Calculated properties

Task: estimate the SevenNet-0 (machine-learned potential) result for HfSn₃O₈ in Cmmm, No. 65 (biaxial ε∥ = -1%, (001) plane).
Answer: volume per atom 12.5 Å³ per atom

Q: What does PBE give for RuNiCu2 in P4/mmm (at 6 GPa)?
A: The volume per atom is 11.9 Å³ per atom.

Q: What does SevenNet-l3i5 (machine-learned potential) give for GeSi3 in P3m1 (at 4 GPa)?
A: The volume per atom is 20.3 Å³ per atom.

In experiments on AgLa (Pm-3m), the volume is 26.58 Å³/atom (diffraction).
Q: What does PET-MAD-S 1.6 (machine-learned potential) give for CsCl-type AgLa in Pm3̄m, No. 221?
A: The volume per atom is 27.3 Å³ per atom.

Q: What does revPBE give for CsCl-type CuZr?
A: The volume per atom is 17.8 Å³ per atom.

Task: estimate the PBEsol result for Zn₃InGaO₆ in R3m, No. 160 (+3.6% uniaxial deformation along [11̄00]).
Answer: volume per atom 11.9 Å³ per atom

Task: estimate the PW91 result for MgZn₂O₃ in P6₃mc, No. 186 (12 GPa).
Answer: volume per atom 11.3 Å³ per atom

Q: What does PBEsol give for Cr₂WMoN₄ in Pmm2, No. 25 (biaxial ε∥ = -0.75%, (001) plane)?
A: The volume per atom is 9.0 Å³ per atom.